## CaBi [P6$_{3}$/mmc]
r2SCAN meta-GGA results
atomic volume: 34.8 Å^3/atom

## Ga$_{3}$AlN$_{4}$ [I$\bar{4}$2m]
r2SCAN meta-GGA results
atomic volume: 11.2 Å^3/atom

## wolframite-type MgMoO$_{4}$, at 4 GPa
SCAN+rVV10 results
atomic volume: 10.5 Å^3/atom
lab value: MgMoO4 (C2/m) at ambient pressure: volume = 13.23 Å³/atom (293 K, diffraction)

## CsCl-type FeSi
r2SCAN meta-GGA results
atomic volume: 10.2 Å^3/atom